Simulation summary

We ran DFT-LDA on Tl6SeI5 (Cm, monoclinic) (close dopant pair) (remark: doubtful: it includes the strain energy of another functional's geometry) and found that its defect pairing energy (negative when pairing is favourable) is -0.462 eV.

When Zn2BeS2Te (Imm2, orthorhombic) is calculated with PBE+D3(BJ), the theoretical Eg is 1.41 eV.

When a (0001) film of Ni (≈8 Å thick, Ni → Fe substitution at the outermost Ni sites) is calculated with DFT-LDA, the net spin moment is 1.42 μ_B/atom.

Experimentally, undoped NbLa3O7 (phase not stated) has a band gap of 3.9 eV (powder). We ran DFT (PBE) on the neutral niobium vacancy in NbLa3O7 (Cmcm, orthorhombic) (44-atom simulation cell) and found that its theoretical largest energy gap near the Fermi level is 2.932 eV and its theoretical gap between the highest occupied and lowest unoccupied levels is 0.000 eV.

When MgNaP (Cmc2_1, orthorhombic) is calculated with MACE-MPA-0 (machine-learned potential), the V/N is 24.9 Å³ per atom.

When a nickel atom occupying a copper lattice site in SnCuLi2 (F-43m, cubic) (12.5% Ni substitution) is calculated with r2SCAN meta-GGA, the D(E) averaged from about 0.4 eV below to about 0.4 eV above EF is 0.278 states/eV per atom.

We ran PBE+D3(BJ) on an antimony atom occupying a selenium lattice site (next to 2 Hf and 1 Zr) in ZrHf2Se4Te2 (C2/m, monoclinic) (25% Sb substitution) and found that its lattice parameter along the a axis is 14.27 Å, its lattice parameter b is 3.733 Å, its lattice parameter c is 9.093 Å, its ⟨dNN⟩ (dopant site, 3-fold coordination) is 2.912 Å and its relative change in volume per atom is -0.883 %.

When ordered PbS0.5Se0.25Te0.25(100) (C2/m, monoclinic) (14.1 Å thick layer) is calculated with DFT (PBE) (remark: doubtful: it includes the strain energy of another functional's geometry), the surface energy γ is 0.34 J m-2.

We ran PET-OMAD-S (machine-learned potential) on LaPd2Ge2 (I4/mmm) and found that its V/N is 18.9 Å³ per atom.

When CoCuSr4N4(100) (C2/m, monoclinic) (18.6 Å thick layer) is calculated with DFT (PBEsol), the electron affinity χ is 1.92 eV.

When ordered Mg0.5Cd0.5Te(11-20) (R3m, rhombohedral) (4.6 Å thick layer) is calculated with HSE06@PBE, the theoretical Eg is 3.05 eV.

We ran r2SCAN meta-GGA on ordered Ta0.2Nb0.8Ru(100) (C2/m, monoclinic) (6.6 Å thick layer) and found that its electron work function is 4.15 eV.

When CoRuSi2(110) (P4/mmm, tetragonal) (8.1 Å thick layer) is calculated with RPBE, the theoretical Eg is 0.00 eV.

We ran HSE06 hybrid DFT on rock-salt LiCl(110) (Fm-3m, cubic) (3.6 Å thick layer) and found that its electron affinity χ is 1.54 eV.

We ran r2SCAN+D3(BJ)-ATM on a neutral Se vacancy (site 1 of 5) in In6Se5S (Cm) (36-atom cell, from the pure elements) (remark: doubtful: it includes the strain energy of another functional's geometry) and found that its defect formation enthalpy ΔHf is 2.56 eV.

When a sheet of BiSbTe3 (P21/m) (2 layers) is calculated with PBE+D3(BJ), the mean NN distance is 3.024 Å, the out-of-plane distance between the outermost atoms is 17.57 Å and the mean interlayer spacing ⟨d⟩ is 10.11 Å.

When Sn2Si4C5Ge (P3m1, trigonal) is calculated with DFT (PBEsol), the D(E) averaged from about 0.4 eV below to about 0.4 eV above EF is 0.143 states/eV per atom.

We ran PET-OMAD-S+D3(BJ) (machine-learned potential) on ordered In0.6Al0.2Ga0.2As (Cm, monoclinic) and found that its formation enthalpy is -0.19 eV per atom.

When bulk W (Im-3m) is measured, the band gap is 0 eV (a metal, no gap). When W(111) (15.6 Å thick layer) is calculated with AM05, the theoretical Eg is 0.00 eV.

When Al2Ba3Si2(100) (Immm, orthorhombic) (6.4 Å thick layer) is calculated with DFT (PBE), the electron work function is 2.60 eV.

As measured, GaN (P63mc) has an ionisation energy of 7.5 eV (p-type; sum of electron affinity and band gap). When the (10-10) surface of wurtzite GaN (P63mc) (11.2 Å film) is calculated with LAK, the ionization energy is 5.95 eV.

When the neutral nitrogen vacancy (site 1 of 4) in TiHf2N3 (P-3m1, trigonal) (48-atom simulation cell) is calculated with LAK, the D(E) averaged from about 0.4 eV below to about 0.4 eV above EF is 0.335 states/eV per atom.

We ran r2SCAN meta-GGA on the neutral nitrogen vacancy (site 1 of 3) in ScIn2N3 (Cmc2_1, orthorhombic) (24-atom simulation cell) (remark: doubtful: the moment doesn't fit the electron count, so bands are partly filled on this k-mesh) and found that its total magnetic moment per cell is 0.889 μ_B and its largest atomic spin magnetic moment is 0.067 μ_B.

Experimentally, Pb3Sr2 (P4/mbm) has a volume of 34.18 Å³/atom (293 K, diffraction). When Pb3Sr2 (P4/mbm, tetragonal) is calculated with MACE-MPA-0 (machine-learned potential), the V/N is 35.7 Å³ per atom.

When AlB2N3 (Amm2, orthorhombic) is calculated with r2SCAN+rVV10, the V/N is 9.9 Å³ per atom.

When ordered Ge0.7Sn0.1Si0.2 (Imm2, orthorhombic) is calculated with DFT (PBEsol), the ΔE_mix vs. Cm Ge7Si3 and Cm Ge7Sn3 is 18.44 meV per atom.

When a (110) film of CsCl (about 8 Å thick, with Ag for the outermost Cs) is calculated with PBE0@PBE, the ionization energy is 8.29 eV.

In the lab, GeSe (Pnma) shows a smallest direct gap of 1.52 eV (nanostructure, 4 layers, diffuse reflectance). When a sheet of orthorhombic GeSe (2-layer slab) is calculated with rSCAN, the theoretical direct band gap is 1.207 eV.

We ran DFT (PBE) on ordered In0.5Al0.5P0.5Sb0.125As0.375 (R3m, rhombohedral) and found that its formation enthalpy is -0.33 eV per atom.

When an arsenic atom occupying a sulfur lattice site (site 2 of 3) in ordered ZrS1.5Se0.5 (P3m1, trigonal) (1 in every 12 substituted) is calculated with GFN1-xTB (tight binding) (remark: doubtful: it relaxed to a cell whose proportions differ from the given one's by over 8%), the D(E) averaged from about 0.4 eV below to about 0.4 eV above EF is 0.554 states/eV per atom.

In the lab, bulk Ta2MgO6 (P42/mnm) shows a band gap of 4.28 eV (absorption edge in optical transmission). We ran PBE0@PBE on Ta2MgO6(001) (P4_2/mnm, tetragonal) (18.4 Å thick layer) and found that its theoretical direct band gap is 5.405 eV.

We ran PBE+D3(BJ) on the neutral antimony vacancy in Au3K3Sb2 (R-3m, rhombohedral) (pure-element reservoirs, 32-atom supercell) (remark: doubtful: it includes the strain energy of another functional's geometry) and found that its defect formation enthalpy ΔHf is 1.97 eV.